{"formula": "Ni₇Pt", "sg": "P4/mmm", "xc": "PBEsol", "E_f [eV atom⁻¹]": -0.03}
{"formula": "Al₂GaSb₂As", "sg": "I4mm", "xc": "LDA", "density of states within about 0.2 eV of the Fermi energy [states/eV per atom]": 0.519}
{"formula": "Hf4Mn", "sg": "Ibam", "case": "-0.5% biaxial strain in the (001) plane", "xc": "PBEsol", "net magnetic moment μ [μB per atom]": 0.10}
{"formula": "Pt₃PdCo₄", "sg": "P4mm", "case": "spins ferromagnetic", "xc": "PBEsol+SOC", "calculated E_g [eV]": 0.00}
{"formula": "GdPdBi", "sg": "P4/nmm", "xc": "SCAN+rVV10", "net magnetic moment μ [μB per atom]": 2.45}
{"formula": "Cu₄PbSiS₄Se₂", "sg": "Cm", "case": "-3.6% biaxial strain in the (001) plane", "xc": "r2SCAN+SOC", "density of states within about 0.4 eV of the Fermi energy [states/eV per atom]": 0.320}
{"formula": "Pd2AuIn", "sg": "P4/mmm", "xc": "PET-OMat-S (machine-learned potential)", "shear modulus (VRH average) [GPa]": 47.74, "E_VRH [GPa]": 128.2, "stiffness matrix element C11 [GPa]": 184.2, "stiffness matrix element C12 [GPa]": 104.1, "stiffness matrix element C13 [GPa]": 116.3, "stiffness matrix element C33 [GPa]": 179.4}
{"formula": "InAl6P2As5", "sg": "Imm2", "case": "on the lattice of GaAl6P2As5", "xc": "r2SCAN", "orientationally averaged effective hole mass (harmonic average) [mₑ]": 0.338}
{"formula": "InAlS3", "sg": "R3c", "case": "+2% biaxial strain in the (0001) plane", "xc": "PBEsol", "E_strain [meV/atom]": 8.463, "mean in-plane normal stress in the tension-positive convention [GPa]": 3.490}
{"formula": "ScZrBi", "sg": "I4/mmm", "case": "-1.5% biaxial strain in the (110) plane", "xc": "revTPSS", "density of states within about 0.2 eV of the Fermi energy [states/eV per atom]": 1.054}
{"formula": "Zr₄Pt₄SnGeSi₂", "sg": "Pm", "case": "-1.2% uniaxial strain along [001]", "xc": "r2SCAN", "calculated E_g [eV]": 1.26}
{"formula": "Ca₂HgO₃", "sg": "Immm", "xc": "MACE-MPA-0 (machine-learned potential)", "remark": "without LO-TO splitting", "highest Γ-point phonon frequency [cm^-1]": 358}
{"formula": "Nb₂RuIrO₈", "sg": "Imm2", "xc": "HSE06", "calculated E_g [eV]": 1.37}
{"formula": "paraelectric barium monoaluminate", "case": "-1.2% biaxial strain in the (0001) plane", "xc": "r2SCAN", "E_strain [meV/atom]": 3.017, "mean in-plane normal stress in the tension-positive convention [GPa]": -2.427}
{"formula": "NbCo4Ge5", "sg": "P4/mmm", "xc": "PET-OMat-S (machine-learned potential)", "stiffness matrix element C11 [GPa]": 160.3, "stiffness matrix element C12 [GPa]": 154.5, "stiffness matrix element C13 [GPa]": 125.7, "stiffness matrix element C33 [GPa]": 170.1, "stiffness matrix element C44 [GPa]": 18.07}
{"formula": "MnIrZn₄", "sg": "C2/m", "case": "+1.5% uniaxial strain along [100]", "xc": "r2SCAN", "distance from manganese to the furthest atom in its first coordination sphere [Å]": 2.813, "mean ε_trans [%]": -0.414}
{"formula": "SrMg₂Sb₂O₈", "sg": "P-3", "case": "on the lattice of SrMg2P2O8", "xc": "AM05", "electron effective mass [mₑ]": 0.47}
{"formula": "Ta₅W₄Ni", "sg": "P4/mmm", "xc": "r2SCAN", "calculated E_g [eV]": 0.00}
{"formula": "In₆P₃AsSb₂", "sg": "P3m1", "case": "+2% uniaxial strain along [0001]", "xc": "M06-HF", "calculated direct gap E_g,dir [eV]": 4.069}
{"formula": "LaAgIn₅", "sg": "P4/mmm", "xc": "r2SCAN", "bulk modulus K [GPa]": 56}
{"formula": "SrZrO₃ (strontium zirconium oxide)", "sg": "Pnma", "case": "+2.4% uniaxial strain along [100]", "xc": "PBEsol", "volume per atom [A^3/atom]": 13.8, "measured": "unstrained SrZrO3 (Pnma): volume 13.79 Å³/atom (diffraction)"}
{"formula": "Cd₃ZnS₂Te₂", "sg": "Pmm2", "xc": "PBEsol", "remark": "without LO-TO splitting", "highest Γ-point phonon frequency [cm^-1]": 266}
{"formula": "Ag3AsS3Te", "sg": "R3m", "xc": "PET-MAD-S 1.6 (machine-learned potential)", "remark": "doubtful: it relaxed to a cell whose proportions differ from the given one's by over 8%", "shear modulus (VRH average) [GPa]": 3.76, "E_VRH [GPa]": 10.18, "stiffness matrix element C11 [GPa]": 36.90, "stiffness matrix element C12 [GPa]": 17.11, "stiffness matrix element C13 [GPa]": 8.99, "stiffness matrix element C33 [GPa]": 6.67}
{"formula": "K₅AuCl₄", "sg": "C2/m", "xc": "PET-OMAD-S+D3(BJ) (machine-learned potential)", "bulk modulus K [GPa]": 22}
{"formula": "Ca₈BiPTe₄Br₂", "sg": "C222", "xc": "PBEsol", "E_f [eV atom⁻¹]": -1.55}
{"formula": "Fe₁₄AlGa", "sg": "Cmmm", "xc": "HSE06", "net magnetic moment μ [μB per atom]": 2.48}
{"formula": "AlGa₄NP₄", "sg": "P1", "case": "-1.6% biaxial strain in the (001) plane", "xc": "PBEsol", "orientationally averaged effective hole mass (harmonic average) [mₑ]": 0.327, "E_strain [meV/atom]": 5.492, "mean in-plane normal stress in the tension-positive convention [GPa]": -3.072}
{"formula": "HfZr2O", "sg": "C2", "case": "at 6 GPa", "xc": "MGGAC", "calculated E_g [eV]": 0.00}
{"formula": "hexagonal tantalum diboride", "case": "+1.5% biaxial strain in the (10-10) plane", "xc": "r2SCAN", "volume per atom [A^3/atom]": 9.3, "measured": "unstrained TaB2 (P6/mmm): volume 8.90 Å³/atom (diffraction)"}
{"formula": "Zr₂CrAg", "sg": "P4/mmm", "xc": "MACE-MPA-0 (machine-learned potential)", "remark": "doubtful: it relaxed to a cell whose proportions differ from the given one's by over 8%", "volume per atom [A^3/atom]": 18.8}
{"formula": "Li₂InNiF₈", "sg": "Cmmm", "case": "at 3 GPa", "xc": "PBEsol+SOC", "net magnetic moment μ [μB per atom]": 0.08}
{"formula": "CS2", "sg": "P42/mnm", "case": "at 2 GPa", "xc": "HISS", "remark": "doubtful", "orientationally averaged effective hole mass (harmonic average) [mₑ]": 0.755}